Simulation summary

[DFT-PBEsol] cubic ZrO (remark: without LO-TO splitting): ω_max(Γ) = 400 cm⁻¹
[DFT-PBE] Ca₂ZnN₂ (No. 139): computed E_g^dir = 1.069 eV [experimental value: smallest direct gap 1.9 eV (crystalline Ca2ZnN2, powder)]
[DFT-PBE] KLiH₂Te₂ (No. 6), [001] axis strained by +1.6%, remaining dimensions unchanged: directionally averaged hole effective mass (harmonic mean) = 0.822 m_0, E(ε) − E(0) = 0.298 meV atom⁻¹, σ_uniaxial (tensile > 0) = 0.273 GPa
[MACE-MPA-0 (machine-learned potential)] ZrTa₂NbN₄ (No. 65), at p = 3 GPa: cell volume per atom = 11.2 Å³/atom
[DFT-HSE06] rock-salt CaO (No. 225), under biaxial strain of +3% in the (001) plane: computed electronic band gap = 5.18 eV [experimental value: unstrained CaO (Fm-3m): band gap 6.9 eV (direct, optical)]
[MACE-MPA-0 (machine-learned potential)] TlI, 2D form, strained +3% along both in-plane axes: E(ε) − E(0) = 8.307 meV atom⁻¹, mean in-plane stress (σ_xx + σ_yy)/2 (negative in compression) = 0.644 N/m
[SCAN] K₂TaNbO₆ (No. 6): computed E_g^dir = 2.593 eV
[DFT-r2SCAN] AuSbTe₂ (No. 160): DOS within ~0.2 eV of E_F = 0.526 states/eV per atom, average v_F = 9.156 10⁵ m/s
[DFT-PBEsol] Cs₂ZnSeSO₆ (No. 166), under biaxial strain of +1% in the (0001) plane: a = 5.577 angstrom, unit-cell parameter c = 41.48 angstrom, crystal density = 4.799 g cm⁻³, mean distance to the closest neighbouring atom = 1.957 angstrom, minimum distance from Cs to its nearest neighbors = 3.103 angstrom, distance from cesium to the furthest atom in its first coordination sphere = 3.777 angstrom
[DFT-PBEsol] GaAlSb₂ (No. 156), -1.5% biaxial (101̄0) strain at constant perpendicular cell length: wavenumber of the lowest-lying optical phonon at the Brillouin zone centre (negative if imaginary) = 29.85 cm⁻¹
[WC] β-pyrochlore CsOs₂O₆: DOS within ~0.4 eV of E_F = 0.612 states/eV per atom
[SevenNet-l3i5 (machine-learned potential)] LiPdGa2 (P4/mmm), P4/mmm order with 33% unlike pairs: cell volume per atom = 15.3 Å³/atom [experimental value: LiPdGa2 (Fm-3m): volume 13.87 Å³/atom (diffraction)]